DFT results

Q: What does PET-OMAD-S (machine-learned potential) give for Pt3Pb2TeS (space group #160) (-1% uniaxial strain along [0001]) (remark: doubtful: it relaxed to a cell whose proportions differ from the given one's by over 8%)?
A: The total energy per atom referenced to zero strain is 0.270 meV/atom and the σ_uniaxial (tensile > 0) is -0.376 GPa.

Measurements on unstrained GaSb (F-43m) find a shear modulus of 34 GPa (polycrystal, 298 K), a C11 of 88.4 GPa (at 298 K, from ultrasonic wave velocities) and a C44 of 43 GPa. Measurements on unstrained GaSb (cubic, F-43m) find a Young's modulus of 76 GPa (298 K) and a C12 of 40.33 GPa (single crystal, 298 K). Measurements on unstrained GaSb (zincblende, F-43m) find a Poisson's ratio of 0.31.
Task: estimate the LDA result for GaSb (on the lattice of AlSb).
Answer: modulus of rigidity (Hill average) 33.15 GPa, Young's modulus (Voigt–Reuss–Hill average) 81.45 GPa, elastic constant C11 81.85 GPa, elastic constant C12 34.11 GPa, elastic constant C44 41.31 GPa and νH 0.229

Q: What does PBEsol give for ordered Al0.75Ga0.25Bi (space group #215)?
A: The cell volume per atom is 32 Å^3/atom.

Q: What does PBE+D3(BJ) give for NbSe2 (space group #166)?
A: The frequency of the lowest Γ-point optical mode (negative values denote imaginary frequencies) is 147.2 cm⁻¹.

Task: estimate the EAM (force field) result for hcp Mg (-1% biaxial strain in the (0001) plane).
Answer: total energy per atom referenced to zero strain 1.247 meV/atom and ⟨σ∥⟩ (tension positive) -0.874 GPa

Task: estimate the PBE+U result for KAgVO3 (space group #63).
Answer: calculated lowest unoccupied minus highest occupied band energy on the Brillouin-zone sampling grid (can exceed the band gap, 0 if smaller than 0.1 eV) 1.55 eV

Task: estimate the r2SCAN+rVV10 result for hexagonal ZnIn2S4 (space group #186) (-3% uniaxial strain along [1-100]).
Answer: frequency of the lowest Γ-point optical mode (negative values denote imaginary frequencies) 15.76 cm⁻¹

Q: What does optB88-vdW give for SmSI-type HfNCl (+1.5% biaxial strain in the (0001) plane)?
A: The cell volume per atom is 17 Å^3/atom.

Q: What does rev-vdW-DF2 give for Sn2Ge2SeS2Te (space group #6) (+1.6% uniaxial strain along [001])?
A: The longest center-to-vertex distance in the Te coordination polyhedron is 2.925 angstrom and the mean transverse normal strain is -0.273 %.

Q: What does r2SCAN give for Li2CdGeO4 (space group #12)?
A: The hole conductivity effective mass (directional harmonic mean) is 1.536 m_e.

Task: estimate the GFN1-xTB (tight binding) result for SnSi4Ge5 (space group I-4m2) (-1.5% biaxial strain in the (001) plane).
Answer: cell volume per atom 24 Å^3/atom

Q: What does GFN1-xTB (tight binding) give for ordered In0.75Ga0.25N (space group #156)?
A: The cell volume per atom is 16 Å^3/atom.

Q: What does PET-OMat-S (machine-learned potential) give for Cd2ZnSe3 (space group #119) (+1% biaxial strain in the (001) plane)?
A: The cell volume per atom is 28 Å^3/atom.

Task: estimate the HSE06@PBE result for Sn2SiGeO8 (space group #47).
Answer: calculated Eg^dir 2.976 eV

Q: What does MACE-MPA-0 (machine-learned potential) give for Nb4IrCu3 (space group #123)?
A: The bulk modulus B is 190 GPa.

Q: What does rev-vdW-DF2 give for MoTaTe4 (space group #187)?
A: The lattice parameter a is 3.606 angstrom, the c-axis lattice parameter is 13.89 angstrom, the theoretical density is 8.357 g/cm^3, the avg. NN distance rNN is 2.768 angstrom, the shortest Te–neighbor distance in the first coordination shell is 2.744 angstrom and the longest center-to-vertex distance in the Te coordination polyhedron is 2.792 angstrom.

Q: What does r2SCAN give for NiAg2Al5 (space group #25) (-2.4% biaxial strain in the (001) plane)?
A: The density of electronic states g(E) within roughly 0.2 eV on either side of the Fermi level is 0.377 states/eV per atom.

Task: estimate the PET-OMat-S (machine-learned potential) result for Fe3MnB2 (space group #42).
Answer: frequency of the lowest Γ-point optical mode (negative values denote imaginary frequencies) 132.5 cm⁻¹

Q: What does HSE06 give for BiTaTe4 (space group #31)?
A: The calculated electronic band gap is 0.0 eV.

Q: What does PBEsol give for Pb2ZrTiO6 (space group Imm2)?
A: The calculated electronic band gap is 2.3 eV.

When Co4B6O13 (I-43m) is measured, a = 7.482 Å (diffraction).
Task: estimate the PBE+U result for Co4B6O13 (space group #217).
Answer: lattice parameter a 7.538 angstrom

Task: estimate the LDA result for Ag5NiSn2 (space group Pmm2) (+2% uniaxial strain along [100], other dimensions held).
Answer: avg. NN distance rNN 2.787 angstrom, shortest Ni–neighbor distance in the first coordination shell 2.720 angstrom and longest center-to-vertex distance in the Ni coordination polyhedron 2.948 angstrom

Task: estimate the PBE+D3(BJ) result for ordered AlP0.8As0.2 (space group #44) (-1% uniaxial strain along [100]).
Answer: hole conductivity effective mass (directional harmonic mean) 0.432 m_e

Task: estimate the PBEsol result for GeSi4C4Sn (space group #44) (+3% biaxial strain in the (001) plane).
Answer: longest center-to-vertex distance in the Sn coordination polyhedron 2.170 angstrom and ε⊥ (normal to the (001) plane) -2.820 %

Q: What does PBE give for Sr2HfTiO6 (space group #225) (-1.2% uniaxial strain along [001])?
A: The cell volume per atom is 13 Å^3/atom.

Q: What does r2SCAN give for YRu3SnSi (space group #187)?
A: The density of electronic states g(E) within roughly 0.2 eV on either side of the Fermi level is 0.697 states/eV per atom, the spin polarization ratio near the Fermi energy is -27.85 % and the largest local magnetic moment (spin contribution) is 0.488 μB.

Q: What does PET-OMat-S (machine-learned potential) give for PdCoGeSi (space group #31)?
A: The modulus of rigidity (Hill average) is 62.39 GPa and the Young's modulus (Voigt–Reuss–Hill average) is 164.6 GPa.

Task: estimate the MACE-MPA-0 (machine-learned potential) result for PbSi7C8 (space group #156).
Answer: elastic constant C44 107.9 GPa

Task: estimate the TASK result for Hf2SnSiO8 (space group #119) (remark: doubtful).
Answer: hole conductivity effective mass (directional harmonic mean) 1.600 m_e

Task: estimate the r2SCAN result for BaSrMn2O6 (space group #187) (remark: not the ground state).
Answer: lattice parameter a 5.589 angstrom, c-axis lattice parameter 4.860 angstrom, theoretical density 5.443 g/cm^3, avg. NN distance rNN 2.081 angstrom, shortest Mn–neighbor distance in the first coordination shell 1.900 angstrom and longest center-to-vertex distance in the Mn coordination polyhedron 1.903 angstrom

Task: estimate the PBEsol result for HfSi2N4 (space group #160) (-3% biaxial strain in the (11-20) plane).
Answer: CBM effective mass 0.47 m_e

Task: estimate the PBE result for cubic CsO4Cl (+3.6% biaxial strain in the (111) plane, other dimensions held).
Answer: avg. NN distance rNN 1.801 angstrom, shortest Cs–neighbor distance in the first coordination shell 3.470 angstrom and longest center-to-vertex distance in the Cs coordination polyhedron 3.524 angstrom